First-principles data

Task: estimate the rVV10 result for antimony incorporated on the tin sublattice (SbSn) in Cd1 Se1 Sn1 Te1 [R3m, #160] (1 in every 7 substituted).
Answer: N(E) within ~0.4 eV of EF 0.206 states/eV per atom

Task: estimate the PBE result for InGa3AsPSb2 [Cm] (remark: doubtful: it includes the strain energy of another functional's geometry).
Answer: ΔHf -0.19 eV/atom

Task: estimate the PBE+D3(BJ) result for Ag1 Al1 O1 Se1 [R3m, #160].
Answer: lattice parameter along the a axis 2.955 angstrom, cell parameter along the c axis 26.49 angstrom, density 5.717 g/cm³, mean NN distance 2.319 angstrom and mean interatomic distance between aluminum and its 3 nearest neighbouring atoms 1.833 angstrom

Q: What does r2SCAN+D3(BJ) give for a two-dimensional crystal of Hf2 S1 Se2 Te1 [Pm, #6] (number of layers: 2)?
A: The ionisation energy is 5.21 eV.

Q: What does PBE give for Cl substituting for Te (next to 1 Al and 2 In) in a sheet of In2Al2Se3Te3 (1 in 6)?
A: The lattice parameter along the a axis is 3.910 angstrom, the cell length b is 7.166 angstrom, the thickness d from the bottommost to the topmost atom is 7.099 angstrom, the mean distance between the dopant and its 3 nearest neighbours is 2.979 angstrom and the per-atom area change ΔA/A0 is -1.140 %.

Task: estimate the PBE result for a neutral native selenium interstitial (Se_i) in Ba3 S1 Se2 [P-6m2, #187] (36-atom cell, chemical potentials of the pure elements).
Answer: defect formation energy 0.45 eV

Task: estimate the AM05 result for Au1 Ga1 Li2(1 1 0) [F-43m, #216] (film 8.7 angstroms in thickness).
Answer: calculated bandgap energy 0.00 eV

Task: estimate the RPBE result for ordered Ta0.5Nb0.5N [Pc, #7].
Answer: ΔHf -0.96 eV/atom

Q: What does PBEsol give for cobalt(0 0 1) [Fm-3m, #225] (film 8.7 angstroms in thickness)?
A: The surface energy γ is 2.96 J m-2.
When Co (Fm-3m) is measured, the mean surface energy is 1.95 J/m² (solid at melting point).

Task: estimate the HSE06@PBE result for As2 Ga3 P1(0 1 0) [Imm2, #44] (film 5.9 angstroms in thickness).
Answer: electron affinity (EA) 4.64 eV

Q: What does PBE give for Cl4 Mn1 Na2(0 1 0) [Pbam, #55] (film 12.0 angstroms in thickness)?
A: The mean NN distance is 2.584 angstrom, the height difference between the highest and lowest nuclei in the film is 10.65 angstrom and the min. internuclear distance is 2.434 angstrom.

Task: estimate the PBEsol result for ordered Zr0.5Ti0.5O2 [C2/m, #12].
Answer: calculated smallest direct gap 2.841 eV
When Zr0.5Ti0.5O2 (alloy, Pbcn) is measured, the band gap is 3.65 eV (diffuse reflectance at room temperature).

Task: estimate the PBEsol result for the neutral oxygen vacancy (VO) (site 4 of 4) in zirconia [C2/m, #12] (O-rich environment, 36 atoms per supercell).
Answer: defect formation energy 6.43 eV

Task: estimate the PBEsol result for Au substituting for Fe in a sheet of FeS (25% Au).
Answer: electron work function 4.56 eV

Task: estimate the TPSS result for α-boron(0001) [R-3m, #166] (film 4.2 angstroms in thickness).
Answer: electron work function 5.16 eV
When B (phase not stated) is measured, the work function is 4.5 eV (photoelectric).

Task: estimate the r2SCAN result for Al1 Ga1 N1 Sb1 [P222_1, #17].
Answer: V/N 18.3 A^3/atom

Q: What does MACE-MPA-0 (machine-learned potential) give for B2 Nb3(1 0 0) [P4/mbm, #127] (film 6.2 angstroms in thickness)?
A: The surface energy γ is 2.65 J m-2.

Task: estimate the PBE result for zinc oxide(1 1 0) [F-43m, #216] (film 4.9 angstroms in thickness).
Answer: ionisation energy 5.86 eV
Measurements on ZnO (P63mc) find an ionisation energy of 7.7 eV (hole-blocking layer, quoted as HOMO level).

Q: What does HSE06@PBE give for ordered Ga0.8Al0.2P [Imm2, #44]?
A: The calculated smallest direct gap is 2.427 eV.

Task: estimate the LDA result for Mo substituting for Ta in Ba2RuTaO6 [Fm-3m] (1 in 4) (remark: doubtful: it includes the strain energy of another functional's geometry).
Answer: substitution energy 2.94 eV

Q: What does PBE give for TiNbCo2 [P4/mmm]?
A: The magnetic moment per atom is 0.62 μ_B/atom.

Q: What does optB88-vdW give for a neutral native selenium interstitial (Se_i) in Se2 Te2 V1 W1 [P-6m2, #187] (simulation box of 24 atoms)?
A: The N(E) within ~0.4 eV of EF is 0.417 states/eV per atom, the near-EF spin polarization is -8.94 %, the net μ_spin per cell is 1.079 Bohr magnetons and the maximum local spin moment is 0.506 Bohr magnetons.

Task: estimate the PBEsol result for the (100) surface of Ag2CuAl [I-4m2] (7.7 Å film).
Answer: surface energy γ 1.38 J m-2

Q: What does PBEsol give for Ge1 O6 Sn2 Zn1 [R3, #146]?
A: The C33 is 201.9 GPa, the C44 is 67.36 GPa, the Poisson's ratio (Voigt–Reuss–Hill average) is 0.357, the aggregate compressional wave velocity VP is 5.989 km s⁻¹, the isotropic aggregate VS is 2.823 km s⁻¹ and the ΘD (elastic) is 412.9 K.